With r2SCAN, we obtain for Cs₃K₃H₄F₂ [C2, No. 5] a lattice constant a of 7.277 Å, a lattice constant b of 12.63 Å, a lattice constant c of 7.237 Å, a density of 2.981 g/cm³, a mean distance to the nearest neighbour of 2.785 Å and a β of the conventional cell of 110.8 °.
With PBE, we obtain for Nd₆Ni₂In [Immm, No. 71] a lattice constant a of 9.479 Å, a lattice constant b of 10.14 Å and a lattice constant c of 10.53 Å.
Calculations on MoO3 [Cmcm] (-0.5% uniaxial strain along [010]) with r2SCAN+rVV10 yield a lattice constant a of 3.750 Å, a lattice constant b of 13.89 Å, a lattice constant c of 3.735 Å, a density of 4.915 g/cm³, a mean distance to the nearest neighbour of 1.793 Å and a shortest distance from Mo to its first shell of neighbours of 1.669 Å. In the lab, unstrained MoO3 (Pnma) shows a density of 4.696 g/cm³ (299 K).
With r2SCAN, we obtain for Nb₂TiN₃ [Immm, No. 71] (under biaxial strain of +1.5% in the (100) plane) a lattice constant a of 3.017 Å, a lattice constant b of 4.413 Å, a lattice constant c of 9.472 Å, a density of 7.261 g/cm³, a mean distance to the nearest neighbour of 2.155 Å and a shortest distance from Nb to its first shell of neighbours of 2.215 Å.
Calculations on SbCl₅ [P6₃/mmc, No. 194] (pressure: 0.5 GPa) with HSE06+D3 yield a lattice constant a of 7.388 Å, a lattice constant c of 7.892 Å, a density of 2.662 g/cm³, a mean distance to the nearest neighbour of 2.309 Å, a shortest distance from Sb to its first shell of neighbours of 2.293 Å and a longest distance from Sb to its first shell of neighbours of 2.342 Å. Experiment gives SbCl5 (hexagonal, P63/mmc) at ambient pressure a = 7.49, c = 8.01 Å.
Calculations on PbCdS₂ [R3̄m, No. 166] (pressure: 1.5 GPa) with r2SCAN yield a lattice constant a of 4.011 Å, a lattice constant c of 19.69 Å, a density of 6.970 g/cm³, a mean distance to the nearest neighbour of 2.792 Å and a mean distance from the Cd site to its 6 nearest neighbours of 2.743 Å.
Calculations on Ba2CuGe2O7 [P-421m] with r2SCAN yield a lattice constant a of 8.522 Å, a lattice constant c of 5.415 Å, a density of 5.029 g/cm³ and a mean distance to the nearest neighbour of 1.920 Å. Experimentally, it has a = 8.466, c = 5.445 Å (tetragonal, non-centrosymmetric, X-ray diffraction).
With PBEsol, we obtain for Cr₃Se₄ [P1̄, No. 2] (under biaxial strain of +3% in the (001) plane) a lattice constant a of 3.585 Å, a lattice constant b of 6.445 Å, a lattice constant c of 6.585 Å, a density of 6.098 g/cm³, a mean distance to the nearest neighbour of 2.489 Å and a shortest distance from Cr to its first shell of neighbours of 2.465 Å. Measurements on unstrained Cr3Se4 (monoclinic, NiAs-related, C2/m) find a density of 5.818 g/cm³ (X-ray density, X-ray diffraction).
With r2SCAN, we obtain for MgHfNbC [P2/m] a lattice constant a of 5.474 Å, a lattice constant b of 3.230 Å, a lattice constant c of 7.987 Å, a density of 7.530 g/cm³, a mean distance to the nearest neighbour of 2.434 Å and a β of the conventional cell of 106.1 °.
With r2SCAN+D3(BJ), we obtain for CrIrTe [Cmcm, No. 63] a lattice constant a of 3.764 Å, a lattice constant b of 16.51 Å, a lattice constant c of 3.839 Å, a density of 10.35 g/cm³, a mean distance to the nearest neighbour of 2.481 Å and a shortest distance from Cr to its first shell of neighbours of 2.353 Å.
Calculations on Ir₅CoAl₄ [P4/mmm, No. 123] with PBEsol yield a lattice constant a of 2.971 Å, a lattice constant c of 14.98 Å, a density of 14.17 g/cm³, a mean distance to the nearest neighbour of 2.561 Å, a shortest distance from Al to its first shell of neighbours of 2.541 Å and a longest distance from Al to its first shell of neighbours of 3.037 Å.
Calculations on wurtzite-stannite Cu₂CdGeS₄ [Pmn2₁, No. 31] (-1.6% uniaxial deformation along [001]) with HSE06 yield a lattice constant a of 7.774 Å, a lattice constant b of 6.612 Å, a lattice constant c of 6.216 Å, a density of 4.577 g/cm³, a mean distance to the nearest neighbour of 2.286 Å and a shortest distance from S to its first shell of neighbours of 2.226 Å. In the lab, Cu2CdGeS4 (Pmn21) shows a = 7.705 Å (powder X-ray diffraction, on the paper's own axes). In the lab, unstrained Cu2CdGeS4 (orthorhombic, Pmn21) shows a density of 4.6067 g/cm³ (from X-ray cell).
With r2SCAN, we obtain for Hf₃FeRh₂ [P4/mmm, No. 123] a lattice constant a of 3.217 Å, a lattice constant c of 9.657 Å, a density of 13.24 g/cm³, a mean distance to the nearest neighbour of 2.759 Å, a shortest distance from Rh to its first shell of neighbours of 2.775 Å and a longest distance from Rh to its first shell of neighbours of 3.239 Å.
With PBEsol, we obtain for Pu₂Pt₂Sn [P4/mbm, No. 127] a lattice constant a of 7.547 Å, a lattice constant c of 3.774 Å, a density of 15.41 g/cm³ and a mean distance to the nearest neighbour of 2.832 Å.
Calculations on PtTaNbTe₆ [Cm, No. 8] (under biaxial strain of -3% in the (001) plane) with r2SCAN+rVV10 yield a lattice constant a of 13.31 Å, a lattice constant b of 3.478 Å, a lattice constant c of 11.25 Å, a density of 8.731 g/cm³, a mean distance to the nearest neighbour of 2.707 Å and a shortest distance from Te to its first shell of neighbours of 2.615 Å.
Calculations on Pt₃S₂Se₂Te₂ [P3m1, No. 156] (+1.5% uniaxial deformation along [112̄0]) with r2SCAN+rVV10 yield a lattice constant a of 3.790 Å, a lattice constant c of 15.41 Å, a density of 9.124 g/cm³, a mean distance to the nearest neighbour of 2.526 Å, a shortest distance from Te to its first shell of neighbours of 2.611 Å and a longest distance from Te to its first shell of neighbours of 2.635 Å.
Calculations on CaAg₂Se₄ [I4₁/a, No. 88] with r2SCAN yield a lattice constant a of 7.481 Å, a lattice constant c of 12.34 Å, a density of 5.501 g/cm³, a mean distance to the nearest neighbour of 2.580 Å, a shortest distance from Ag to its first shell of neighbours of 2.501 Å and a longest distance from Ag to its first shell of neighbours of 2.532 Å.
With r2SCAN, we obtain for Ca₃Ni₈In [R3m, No. 160] (pressure: 5 GPa) a lattice constant a of 4.910 Å, a lattice constant c of 24.19 Å, a density of 6.951 g/cm³ and a mean distance to the nearest neighbour of 2.573 Å.
With rev-vdW-DF2, we obtain for Ge₂SnSe₂Te₂ [C2/m, No. 12] a lattice constant a of 12.24 Å, a lattice constant b of 3.917 Å, a lattice constant c of 8.821 Å, a density of 5.885 g/cm³, a mean distance to the nearest neighbour of 2.666 Å and a β of the conventional cell of 115.4 °.
Calculations on AsCl₃ [R3̄, No. 148] (pressure: 6 GPa) with HSE06+D3 yield a lattice constant a of 5.976 Å, a lattice constant c of 17.43 Å, a density of 3.350 g/cm³, a mean distance to the nearest neighbour of 2.203 Å, a shortest distance from Cl to its first shell of neighbours of 2.203 Å and a longest distance from Cl to its first shell of neighbours of 2.203 Å.
With r2SCAN, we obtain for Pd₈Ga₆SnGe [R3, No. 146] (under biaxial strain of -0.5% in the (0001) plane) a lattice constant a of 6.977 Å, a lattice constant c of 17.38 Å, a density of 9.936 g/cm³, a mean distance to the nearest neighbour of 2.565 Å, a shortest distance from Pd to its first shell of neighbours of 2.534 Å and a longest distance from Pd to its first shell of neighbours of 3.146 Å.
With r2SCAN, we obtain for Ag₂Al [Cmmm, No. 65] (+0.5% uniaxial deformation along [010]) a lattice constant a of 4.191 Å, a lattice constant b of 12.54 Å, a lattice constant c of 3.761 Å, a density of 8.155 g/cm³, a mean distance to the nearest neighbour of 2.783 Å and a shortest distance from Al to its first shell of neighbours of 2.771 Å. Experiment gives unstrained Ag2Al (Mg type (hP2), P63/mmc) a density of 8.12 g/cm³.
Calculations on NbMoWPt₂Si₆ [P1, No. 1] with r2SCAN yield a lattice constant a of 3.322 Å, a lattice constant b of 4.728 Å, a lattice constant c of 11.09 Å, a density of 9.719 g/cm³ and a mean distance to the nearest neighbour of 2.501 Å.
With HSE06+D3, we obtain for C₈H₁₀ [Pbca, No. 61] (under biaxial strain of -4.5% in the (100) plane) a lattice constant a of 6.238 Å, a lattice constant b of 15.81 Å, a density of 1.075 g/cm³, a mean distance to the nearest neighbour of 1.100 Å, a shortest distance from C to its first shell of neighbours of 1.066 Å and a longest distance from C to its first shell of neighbours of 1.202 Å. In the lab, C8H10 (Pbca) shows a = 5.953, b = 16.743, c = 7.059 Å (150 K, diffraction, on the paper's own axes).
Calculations on La₂PdCuO₆ [R3̄, No. 148] with r2SCAN yield a lattice constant a of 5.651 Å, a lattice constant c of 13.23 Å, a density of 7.405 g/cm³ and a mean distance to the nearest neighbour of 2.083 Å.
Calculations on Se₂S [P2₁, No. 4] with r2SCAN+D3(BJ) (remark: doubtful) yield a lattice constant a of 4.109 Å and a lattice constant b of 8.263 Å.
Calculations on NiIr₂Ge₂ [P4/mbm, No. 127] (pressure: 5 GPa) with r2SCAN yield a lattice constant a of 7.048 Å, a lattice constant c of 2.827 Å, a density of 13.91 g/cm³, a mean distance to the nearest neighbour of 2.491 Å and a mean distance from the Ir site to its 13 nearest neighbours of 2.754 Å.
Calculations on YScCu2O4 [P-3m1] with r2SCAN yield a lattice constant a of 3.384 Å, a lattice constant c of 11.39 Å, a density of 4.779 g/cm³, a mean distance to the nearest neighbour of 1.917 Å, a shortest distance from Y to its first shell of neighbours of 2.241 Å and a longest distance from Y to its first shell of neighbours of 2.241 Å.
Calculations on LaTaN₂O [Fmmm, No. 69] (under biaxial strain of -0.75% in the (001) plane) with HSE06 yield a lattice constant a of 7.827 Å, a lattice constant b of 7.942 Å, a lattice constant c of 8.279 Å, a density of 9.392 g/cm³, a mean distance to the nearest neighbour of 2.134 Å and a shortest distance from Ta to its first shell of neighbours of 2.020 Å.
With PBEsol, we obtain for Co₃RuAg₆Cu₆ [Pm, No. 6] a lattice constant a of 4.638 Å, a lattice constant b of 2.657 Å, a lattice constant c of 17.50 Å, a density of 10.10 g/cm³, a mean distance to the nearest neighbour of 2.600 Å and a β of the conventional cell of 95.05 °.
Calculations on Zn2Si2PSb2As [C2] (+4.5% biaxial strain in the (001) plane) with HSE06 yield a lattice constant a of 13.24 Å, a lattice constant b of 6.095 Å, a lattice constant c of 5.603 Å, a density of 4.428 g/cm³, a mean distance to the nearest neighbour of 2.448 Å and a shortest distance from Si to its first shell of neighbours of 2.338 Å.
Calculations on alpha-NiS [P63/mmc] with r2SCAN yield a lattice constant a of 3.413 Å, a lattice constant c of 5.212 Å, a density of 5.733 g/cm³, a mean distance to the nearest neighbour of 2.362 Å, a shortest distance from Ni to its first shell of neighbours of 2.362 Å and a longest distance from Ni to its first shell of neighbours of 2.606 Å. Experiment gives it a = 9.616 Å (hexagonal) and a density of 5.5 g/cm³ (NiAs type).